DFT results

At the DFT-r2SCAN level, BaTa2O6 in P-31m, No. 162 shows a volume per atom of 15.7 Å^3/atom.
Measurements on Nb3Sb (Pm-3n) at ambient pressure find a volume of 18.19 Å³/atom (diffraction). At the OFR2 level, Cr3Si-type Nb3Sb (at 4 GPa) shows a volume per atom of 17.7 Å^3/atom.
At the DFT-r2SCAN level, W2MoAl in Ama2 shows a volume per atom of 15.3 Å^3/atom.
At the rVV10 level, HfSeTe in P3m1, No. 156 (at 1.5 GPa) shows a volume per atom of 27.2 Å^3/atom.
According to MACE-MPA-0 (machine-learned potential), Ta3AlB8 in P6/mmm, No. 191 has a volume per atom of 9.1 Å^3/atom.
According to MACE-MPA-0+D3(BJ) (machine-learned potential), In4PAsSb2 in R3m (at 1.5 GPa) has a volume per atom of 30.0 Å^3/atom.
According to r2SCAN+SOC, Sr2PtZn3 in R-3m has a volume per atom of 21.0 Å^3/atom.
According to DFT-HSE06, CaIn2Se4 in Fd-3m has a volume per atom of 28.5 Å^3/atom.